Zn₂AuInO₄ [P6̄m2] by DFT-HSE06 => calculated energy band gap 0.88 eV
InAlNbTe₅ [P2] by r2SCAN+rVV10 (remark: without spin-orbit coupling) => calculated energy band gap 0.06 eV
Co₆BeSi₁₂ [Cm] by DFT-r2SCAN => calculated energy band gap 0.00 eV
Ag₂CdSiS₄ [Pmn2₁] by G0W0 with spin-orbit coupling => calculated energy band gap 2.39 eV; vs experimental value: band gap = 2.56 eV (powder, diffuse reflectance)
WMn₃Al₄Si₄ [P4/mmm] by DFT-r2SCAN => calculated energy band gap 0.00 eV
PrZrCl7 [P-1] by r2SCAN+rVV10 (remark: 4f levels left out) => calculated energy band gap 3.61 eV
Mg₃Fe₉O₁₆ [I4̄2d] by r2SCAN+U => calculated energy band gap 0.32 eV
W₂Mo₂Mn₃ [P6/mmm] by DFT-r2SCAN => calculated energy band gap 0.00 eV